Computed values

Crystal & Space group & Case & Theory & Remark & Calculated band gap [eV] & observed \\
\hline
MgCd3S2Se2 & R3m & - & r2SCAN+SOC & - & 0.47 & - \\
Sc$_2$Te$_2$Se & Cc, #9 & - & GW (G0W0@r2SCAN) & - & 1.58 & - \\
Au$_2$HPS$_4$ & P1, #1 & biaxial ε$_∥$ = +3%, (001) plane & SOGGA11-X & - & 4.94 & - \\
HgCd2SSe2 & P3m1 & on the lattice of HgZn2SSe2 & DFT (PBEsol) & doubtful: the gap is so narrow that the bands may be crossed or inverted & 0.07 & - \\
W$_4$S$_3$Se$_5$ & P3m1, #156 & biaxial ε$_∥$ = -2.4%, (0001) plane & DFT-LDA & - & 0.55 & - \\
La$_4$SnGe$_3$ & Cm, #8 & biaxial ε$_∥$ = -2%, (010) plane & HSE12s & - & 0.00 & - \\
N$_2$SeS$_2$O$_2$ & C2/c, #15 & at 1 GPa & SCAN+rVV10 & - & 1.53 & - \\
MgSr2Sb2 & P-3m1 & - & DFT (PBEsol) & - & 0.00 & - \\
MgO & P42/mnm & - & evGW0@r2SCAN & - & 6.22 & MgO (Fm-3m): band gap = 7.77 eV (reflectance) \\
Cs$_3$AuC$_4$N$_4$ & R3c, #161 & - & GW (G0W0@r2SCAN) & - & 6.34 & - \\
TiRuIr6 & P4/mmm & - & HISS & - & 0.00 & - \\
rock-salt cadmium oxide & - & biaxial ε$_∥$ = -1.2%, (001) plane & BLYP & - & 0.00 & unstrained CdO (Fm-3m): band gap = 0.84 eV (100 K, thermoreflectance) \\
NaBiTi2O6 & P4mm & - & PBE0 & - & 4.67 & NaBiTi2O6 (alloy, R3c): band gap = 3.26 eV (diffuse reflectance) \\
CaBiS$_2$Br & C2/m, #12 & (010)-plane biaxial strain: +3%, cell clamped out of plane & RS-DDH+SOC & - & 2.60 & - \\
Zr2AlO & P63/mmc & - & HSE06 hybrid DFT & - & 0.00 & - \\
ScZnRhO4 & Imma & +1.5% biaxial strain in the (100) plane & LDA+U & - & 0.49 & - \\
YWN$_3$ & R3c, #161 & uniaxial strain ∥ [11-20]: -1% & HSE06 hybrid DFT & - & 2.41 & - \\
Sr$_2$Cu$_2$ZnO$_2$Se$_2$ & I4/mmm, #139 & - & rMS-RPBEl & - & 0.69 & band gap = 2.2 eV \\
GaAl$_2$BSb$_4$ & Amm2, #38 & - & B1WC & - & 0.50 & - \\
Mo (molybdenum) & - & biaxial ε$_∥$ = +1.6%, (111) plane & PBEsol+DMFT & - & 0.00 & unstrained Mo (Im-3m): band gap = 0 eV (a metal, no gap) \\
Cd$_3$ZnTe$_4$ & R3m, #160 & - & DD-RSH-CAM & - & 1.86 & - \\
RuPSe & P21/c & +0.75% biaxial strain in the (001) plane & DFT-LDA & - & 0.29 & - \\
HgMg$_3$SeTe$_3$ & Amm2, #38 & - & HSE06 hybrid DFT & - & 1.81 & - \\
Y$_4$TiAl$_5$ & P4/mmm, #123 & - & r2SCAN meta-GGA & - & 0.00 & - \\
Ba$_2$ScAgO$_4$ & P4/mmm, #123 & - & DFT-LDA & - & 2.00 & - \\
MgCdO$_2$ & Pmmn, #59 & - & HSE06 hybrid DFT & - & 2.35 & - \\
InGaP2 & R3m & - & HSE06 hybrid DFT & - & 1.59 & InGaP2 (alloy, F-43m): band gap = 1.9 eV (295 K) \\
Ti2ZnSn & I4/mmm & - & r2SCAN meta-GGA & - & 0.00 & - \\
TaNbGe$_2$Si$_2$ & Amm2, #38 & - & DFT-LDA & - & 0.00 & - \\
CaCdSe$_2$ & P4/mmm, #123 & - & rev-vdW-DF2 & - & 0.00 & - \\
Sc2CdSe4 & Fd-3m & - & r2SCAN meta-GGA & - & 0.89 & - \\
MgCdSe$_2$ & R3m, #160 & - & HSE06 hybrid DFT & - & 2.28 & - \\